* Mg3N2 (magnesium nitride) (P63/mmc), -0.75% biaxial strain parallel to (0001): HSE06 calculated bandgap energy 2.57 eV; vs experimental value: unstrained Mg3N2 (Ia-3): band gap 2.8 eV